{"formula": "BiNbO4", "sg": "Cc", "xc": "r2SCAN", "E_f [eV per atom]": -2.19}
{"formula": "Ga5Hf6N10", "sg": "P3m1", "xc": "r2SCAN", "E_f [eV per atom]": -1.29}
{"formula": "RbSr2AsI2", "sg": "P-6m2", "xc": "r2SCAN", "E_f [eV per atom]": -1.55}
{"formula": "Na3Li3Cu5F21", "sg": "P321", "xc": "r2SCAN+U", "E_f [eV per atom]": -2.17}
{"formula": "ScGaSiO5", "sg": "P-1", "xc": "r2SCAN", "E_f [eV per atom]": -2.95}
{"formula": "Sr3Tm2Si5", "sg": "Immm", "xc": "r2SCAN", "E_f [eV per atom]": -0.54}
{"formula": "L10 FePd", "xc": "r2SCAN", "E_f [eV per atom]": -0.12}
{"formula": "Rh2SiSe5", "sg": "P-1", "xc": "r2SCAN+rVV10", "E_f [eV per atom]": -0.42}
{"formula": "enargite-type Cu3SbS4", "xc": "r2SCAN+rVV10", "E_f [eV per atom]": -0.30, "lab value": "Cu3SbS4 (I-42m): formation enthalpy -248 kJ/mol (powder, 298 K, EMF)"}
{"formula": "AcS2", "sg": "P21/c", "xc": "r2SCAN", "E_f [eV per atom]": -2.17}
{"formula": "CaBi2SiO6", "sg": "Cmc2_1", "xc": "r2SCAN", "E_f [eV per atom]": -2.27}
{"formula": "FeSnAs", "sg": "P-3m1", "xc": "r2SCAN+rVV10", "E_f [eV per atom]": -0.05}
{"formula": "MnFeSe2I", "sg": "C2/m", "xc": "r2SCAN+rVV10", "E_f [eV per atom]": -0.58}
{"formula": "Bi2Sb2TeSe5", "sg": "P21/m", "xc": "r2SCAN+rVV10", "E_f [eV per atom]": -0.31}
{"formula": "Zn3InSi", "sg": "Pm", "xc": "r2SCAN", "E_f [eV per atom]": 0.05}
{"formula": "CuZn2O3", "sg": "P2/m", "xc": "r2SCAN", "E_f [eV per atom]": -1.25}
{"formula": "KOsBeH7", "sg": "P2_1", "xc": "r2SCAN", "E_f [eV per atom]": -0.25}
{"formula": "Hf3PtC2", "sg": "C2/m", "xc": "r2SCAN", "E_f [eV per atom]": -1.05}
{"formula": "AgAsSe2", "sg": "R-3m", "xc": "r2SCAN", "E_f [eV per atom]": -0.08, "lab value": "AgAsSe2 (phase not stated): formation enthalpy -54.4 kJ/mol (298 K, EMF)"}
{"formula": "Ag2TiNbS4", "sg": "P3", "xc": "r2SCAN+rVV10", "E_f [eV per atom]": -1.03}
{"formula": "Zn7Fe22O40", "sg": "Cm", "xc": "r2SCAN+U", "E_f [eV per atom]": -1.67}
{"formula": "La2I2Br", "sg": "C2/m", "xc": "r2SCAN+D4", "E_f [eV per atom]": -1.56}
{"formula": "Sr2ZnGeS5", "sg": "P4/nmm", "xc": "r2SCAN", "E_f [eV per atom]": -1.21}
{"formula": "BaRh2Ge2As4", "sg": "P2_1/c", "xc": "r2SCAN", "E_f [eV per atom]": -0.47}